Formula  Space group  System  experiment  Method  Remark  Result
CrMoNi<sub>2</sub>O<sub>8</sub>(010) slab  No. 38  -  -  r²SCAN  -  surface energy γ 0.9 J m⁻²
FO<sub>3</sub>TiY  No. 12  -  -  r²SCAN  -  calculated E<sub>g</sub> (direct) 4.07 eV
manganese aluminum oxide  No. 91  -  -  Boltzmann equation in r²SCAN+U  without scattering by spins  lattice thermal conductivity anisotropy κ<sub>max</sub>/κ<sub>min</sub> at 300 K (r2SCAN+U, BTE) 1.09; r2SCAN+U phonon thermal conductivity at 300 K in the direction of poorest heat conduction 16.7 W/m·K; orientation-averaged phonon thermal conductivity at T = 300 K from r²SCAN+U Boltzmann transport calculations 17.13 W/m·K
AgHgSbSnSr<sub>4</sub>  No. 123  -  -  r²SCAN  -  volume 32 Å³/atom
Sn2GeN4  Fd-3m  -  -  HSE06  -  calculated band gap E<sub>g</sub> 1.9 eV
ErNaO<sub>2</sub>  No. 15  -  -  r²SCAN  -  modulus of rigidity (G) 71.1 GPa; modulus of elasticity 175 GPa
mercuric sulfide  No. 62  -  HgS (cinnabar, P3121): bulk modulus = 19.4 GPa (diamond-anvil powder XRD)  r²SCAN  -  bulk modulus B<sub>0</sub> 20 GPa
CrF<sub>10</sub>Kr<sub>2</sub>  No. 166  -  -  the Bethe-Salpeter equation (on r²SCAN's bands)  -  BSE binding energy of the lowest singlet exciton 2.023 eV; energy offset ΔE of the lowest optically bright exciton from the lowest singlet state 426 meV; energy difference ΔE between the first non-dark singlet state and the lowest singlet state 426 meV; total oscillator strength f<sub>tot</sub> of the first bright exciton 0.13 per nm³; oscillator strength of the first bright exciton along its strongest polarization direction 0.2 per nm³; ΔE<sub>ST</sub> 603.8 meV
Au<sub>8</sub>Ca<sub>3</sub>La<sub>3</sub>LiMg<sub>6</sub>Te<sub>6</sub>  No. 129  -  -  r²SCAN  -  volumetric mass density 7.58 g/cm³; energy above the convex hull of competing phases 35 meV/atom; E<sub>coh</sub> 3.77 eV per atom; density of states at the Fermi level 0.28 per eV per atom
MoNTa  No. 129  -  volume = 12.34 Å³/atom (diffraction)  r²SCAN  -  volume 12 Å³/atom
CaO<sub>7</sub>Pt<sub>3</sub>  No. 148  -  -  HSE06  -  calculated E<sub>g</sub> (direct) 2.99 eV
Sr3PbO4  Pm-3m  (100) surface  -  r²SCAN  -  surface energy γ 0.5 J m⁻²
CsHf<sub>7</sub>InO<sub>16</sub>(001) slab  No. 1  -  -  r²SCAN  -  surface energy γ 0.8 J m⁻²
gallium antimonate  No. 65  -  -  r²SCAN  -  bulk modulus B<sub>0</sub> 210 GPa
Al<sub>3</sub>Ga<sub>4</sub>I<sub>16</sub>Tl  No. 1  -  -  HSE06  -  calculated E<sub>g</sub> (direct) 3.36 eV
Ag<sub>3</sub>CoMnNiO<sub>6</sub>  No. 5  -  -  r²SCAN+U  -  calculated E<sub>g</sub> (direct) 1.51 eV
InSb<sub>4</sub>Te<sub>7</sub>  No. 164  -  -  r²SCAN+rVV10, from the optical spectrum  -  Drude plasma frequency 1.46 eV
KS<sub>5</sub>Sb<sub>3</sub>  No. 14  -  -  r²SCAN+rVV10  -  net magnetic moment μ 0.0 μ_B/atom
BrHfK<sub>2</sub>Te<sub>2</sub>  No. 164  -  -  r²SCAN+rVV10  -  modulus of rigidity (G) 18 GPa; modulus of elasticity 46 GPa
BiSbSe<sub>2</sub>Te  No. 160  -  BiSbSe2Te (alloy, R-3m): bulk modulus = 46.5 GPa (high-pressure X-ray diffraction)  r²SCAN  -  bulk modulus B<sub>0</sub> 22 GPa
BaTe<sub>3</sub>Tl<sub>4</sub>  No. 140  -  -  r²SCAN+rVV10  -  volumetric mass density 7.99 g/cm³; energy above the convex hull of competing phases 19 meV/atom; E<sub>coh</sub> 3.16 eV per atom
delafossite CuLaO<sub>2</sub>  No. 166  -  -  PBEsol, with HSE06's band energies  -  relative contribution of acoustic phonons to the resistivity for conduction electrons, to the nearest 5 per cent 10 %; electron momentum relaxation time 11 fs; μ<sub>n</sub> from full matrix elements, maximum over axes 30 cm²/(V s); magnitude of the thermoelectric power α for electron doping of 10¹⁸ cm⁻³ within that model 520 μV/K; DOS effective mass m*<sub>d</sub> of electrons with HSE06 band energies 1.74 m_0; in-plane (basal) mobility of electrons in a uniaxial crystal 30 cm²/(V s)
Mo<sub>8</sub>NO<sub>15</sub>  No. 2  -  -  r²SCAN  -  E<sub>p</sub>,mid/E<sub>p</sub>,max of the three principal plasma energies 0.88; solar absorptance of a flat surface 60 %; T<sub>vis</sub> (daylight, 200 nm thick film) 2 %; Q<sub>LSP</sub> (−ε′/ε″) at 555 nm 0.00; spectral reflectance at 555 nm 18 %; variation of reflectance R with polarisation at 555 nm 11 points
B<sub>4</sub>MgN<sub>2</sub>OSc<sub>4</sub>  No. 156  -  -  r²SCAN  -  volumetric mass density 3.73 g/cm³; energy above the convex hull of competing phases 55 meV/atom; E<sub>coh</sub> 6.20 eV per atom; density of states at the Fermi level 0.16 per eV per atom
lithium metaborate  No. 12  -  -  r²SCAN  -  bulk modulus B<sub>0</sub> 48 GPa
2H-tin(IV) sulfide  -  carriers: electrons  -  PBEsol, with HSE06's band energies  -  μ<sub>n</sub> from full matrix elements, maximum over axes 100 cm²/(V s); μ<sub>n</sub> (basal plane) 100 cm²/(V s); n-type weighted mobility μ<sub>n</sub>(m<sub>d</sub>*/m<sub>0</sub>)^(3/2) 180 cm²/(V s); electron momentum relaxation time 21 fs; magnitude of the thermoelectric power α for electron doping of 10¹⁸ cm⁻³ within that model 480 μV/K; DOS effective mass m*<sub>d</sub> of electrons with HSE06 band energies 1.53 m_0
ScInO  R-3m  (10-11) surface  -  r²SCAN  -  surface energy γ 0.8 J m⁻²
Mg12Ti3CO13N  P3m1  wavelength: 555, thickness: 200  -  r²SCAN  -  a* 15; b* value 25; CIELAB chroma C*<sub>ab</sub> 29; solar absorptance of a flat surface 71 %; T<sub>vis</sub> (daylight, 200 nm thick film) 7 %; width of the hyperbolic energy window 0.44 eV
N<sub>2</sub>TiZr  No. 194  -  -  HSE06  -  volumetric mass density 6.49 g/cm³; energy above the convex hull of competing phases 92 meV/atom
CrHfO<sub>6</sub>Sb  No. 102  -  -  Boltzmann equation in r²SCAN+U  -  relative contribution of phonon coherences to the lattice thermal conductivity at 300 K (BTE, r2SCAN+U) 1.73 %; mean fractional linewidth ⟨Γ/ω⟩ at T = 300 K from the r2SCAN+U phonon Boltzmann equation 0.90 %
TiTaRu4AlSi  P4/mmm  temperature: 300  -  Boltzmann equation in r²SCAN  without scattering by electrons  directionally averaged lattice contribution to the thermal conductivity at 300 K (DFT, r2SCAN) 16.8 W/m·K; lattice thermal conductivity along the least conductive direction at 300 K (BTE, r2SCAN) 16.75 W/m·K; anisotropy factor κ<sub>lat</sub>(max)/κ<sub>lat</sub>(min) at T = 300 K from the BTE with the r2SCAN meta-GGA 1.01
AgTe4  R-3m  -  -  rev-vdW-DF2  -  volume 29 Å³/atom